Computed values

tetragonal Pb3Zr2O7 (lead zirconium oxide) (I4/mmm, tetragonal), on the lattice of Ba3Zr2O7 by DFT (PBE) => theoretical Eg^dir 1.969 eV
tetragonal La2WO6 (lanthanum tungsten oxide) (I-42m, tetragonal), -1% biaxial strain in the (001) plane by DFT (PBEsol) => volume per atom 16.2 Å^3/atom; vs experiment: unstrained La2WO6 (Pmn21): volume = 15.04 Å³/atom (298 K, diffraction)